DFT results

Q: What does EAM (force field) give for AlPtMo₆ (Pm-3, no. 200) (-0.8% equibiaxial strain in (110))?
A: The strain energy per atom is 2.461 meV atom⁻¹ and the mean in-plane normal stress in the tension-positive convention is -3.047 GPa.

Task: estimate the PBE+D3(BJ) result for tetradymite-type Sb₂SeTe₂ (R-3m, no. 166) (uniaxial strain ∥ [11-20]: +0.75%).
Answer: lowest zone-center optical phonon frequency (negative if imaginary) 48.95 cm^-1

Task: estimate the PBE+D3(BJ) result for TiMoSe2Te2 (P-6m2).
Answer: density of states N(E) averaged over approximately E_F ± 0.2 eV 0.510 states/eV per atom

Task: estimate the LDA result for ZrO2 (P42/nmc) (+3% uniaxial strain along [110]) (remark: doubtful).
Answer: m_h* (harmonic average over directions) 1.381 mₑ

Task: estimate the PBE result for InBNP (P3m1).
Answer: K_0 124 GPa

Q: What does HSE06@PBE give for MgCdAs2O7 (C2) (on the lattice of MgZnAs2O7)?
A: The calculated minimum direct energy gap is 4.437 eV.

Q: What does r2SCAN give for RuIn3 (P42/mnm) (-3% uniaxial strain along [001])?
A: The average volume per atom is 22.3 Å3/atom.

Q: What does SevenNet-0 (machine-learned potential) give for AlGaP₂ (R3m, no. 160) (-1.5% equibiaxial strain in (0001))?
A: The strain energy per atom is 4.303 meV atom⁻¹ and the mean in-plane normal stress in the tension-positive convention is -2.212 GPa.

Q: What does LAK give for VMoO₅ (vanadyl molybdate) (Amm2, no. 38)?
A: The net spin moment is 0.12 Bohr magnetons per atom.

Task: estimate the optB88-vdW result for Al₂NbTi (Fm-3m, no. 225).
Answer: E_form -0.15 eV atom⁻¹

Q: What does PBE0@PBE give for Bi₂Mg₂Sr (P-3m1, no. 164) (under uniaxial strain of +2.4% in the [11-20] direction, other dimensions fixed)?
A: The calculated minimum direct energy gap is 1.568 eV.

Task: estimate the PBEsol+D3(BJ) result for a two-dimensional structure of Al₂TeSe (remark: doubtful).
Answer: ionisation energy 5.10 eV

Task: estimate the PBE+D3 result for Al₃Ga₂InN₆ (Cm, no. 8) ((010) plane strained biaxially by +2.4%, remaining dimensions unchanged) (remark: doubtful).
Answer: m_h* (harmonic average over directions) 0.598 mₑ

Experiment gives MoP (P-6m2) a = 3.23, c = 3.2 Å (WC type) and a density of 7.34 g/cm³ (hexagonal, 298 K).
Q: What does LDA give for MoP (P-6m2)?
A: The unit-cell edge length a is 3.198 Å, the unit-cell edge length c is 3.161 Å, the calculated density is 7.528 g/cm^3, the mean nearest-neighbour (NN) spacing is 2.430 Å, the d_min(P–first shell) is 2.430 Å and the maximum distance from P to its first-shell neighbors is 2.430 Å.

Task: estimate the PBEsol result for Nb₃GeS₄O (P-6m2, no. 187).
Answer: calculated band gap E_g 0.00 eV

Q: What does PBEsol give for Ta₂SrBaO₆ (P4/mmm, no. 123)?
A: The calculated density is 8.519 g/cm^3, the mean nearest-neighbour (NN) spacing is 2.184 Å, the unit-cell edge length a is 4.058 Å, the unit-cell edge length c is 8.081 Å and the average Ta-site bond length (6 nearest neighbors) is 2.026 Å.

Experimentally, unstrained SiO2 (P3121) has a volume of 12.58 Å³/atom (diffraction).
Q: What does PBE give for alpha-quartz silicon dioxide (-1.2% equibiaxial strain in (10-10))?
A: The average volume per atom is 13.1 Å3/atom.

Task: estimate the SevenNet-l3i5 (machine-learned potential) result for Co₈NbTi₃ (R3m, no. 160).
Answer: K_0 184 GPa

Q: What does LDA give for Ca2HfSnO6 (C2/m) (remark: without LO-TO splitting)?
A: The highest-frequency Γ mode without LO–TO splitting is 788 cm^-1.

Q: What does MACE-MPA-0 (machine-learned potential) give for MgHgC₂O₆ (R-3, no. 148)?
A: The lowest zone-center optical phonon frequency (negative if imaginary) is 101.5 cm^-1.

Task: estimate the PBE result for MoSnW₂Se₄Te₄ (Cm, no. 8) (+2% equibiaxial strain in (100)).
Answer: density of states N(E) averaged over approximately E_F ± 0.4 eV 0.254 states/eV per atom

Q: What does LDA give for SnReS2Se2 (P3m1)?
A: The density of states N(E) averaged over approximately E_F ± 0.2 eV is 0.489 states/eV per atom.

Task: estimate the CHGNet 0.3.0+D3(BJ) (machine-learned potential) result for MoW₂S₆ (Cm, no. 8).
Answer: average volume per atom 17.6 Å3/atom

Q: What does PBE+U give for InV₂KF₁₀ (Pmma, no. 51)?
A: The E_form is -3.08 eV atom⁻¹.

Task: estimate the PET-OMAD-S (machine-learned potential) result for BiCdMg₂Cl₃ (P4/mmm, no. 123).
Answer: lowest zone-center optical phonon frequency (negative if imaginary) -139.7 cm^-1

Experiment gives unstrained MnAu (body-centred tetragonal, c/a < 1, P4/mmm) an ordered moment of 4.2 μB (for Mn).
Task: estimate the PBEsol result for MnAu (Pm-3m, no. 221) (fixed NiMn cell).
Answer: largest atomic spin magnetic moment 3.026 μB

Q: What does LAK give for a two-dimensional structure of SnGeSe₂ (biaxial strain ε_∥ = +4.8%) (remark: doubtful)?
A: The ionisation energy is 5.44 eV.

Task: estimate the GW (G₀W₀@LDA) result for Na3Cl2I (P-3m1) (+2.4% biaxial strain in the (0001) plane).
Answer: calculated minimum direct energy gap 5.166 eV

Q: What does PW91 give for Ga₁₀MoNb (R-3, no. 148) (fixed NbMoAl₁₀ cell)?
A: The density of states N(E) averaged over approximately E_F ± 0.4 eV is 0.242 states/eV per atom.

Task: estimate the PBEsol result for Al₂GaPAs₂ (P3m1, no. 156) (uniaxial strain ∥ [0001]: +0.5%).
Answer: lowest zone-center optical phonon frequency (negative if imaginary) 61.44 cm^-1

Experiment gives SiC (4H, P63mc) a static permittivity of 10 (298 K, undoped).
Task: estimate the PBEsol result for wurtzite silicon carbide (uniaxial strain ∥ [11-20]: -2.25%).
Answer: low-frequency dielectric constant 10.6

Q: What does PBEsol give for Cd₂SSe (P3m1, no. 156) (+0.75% equibiaxial strain in (11-20))?
A: The average electron effective mass is 0.08 mₑ.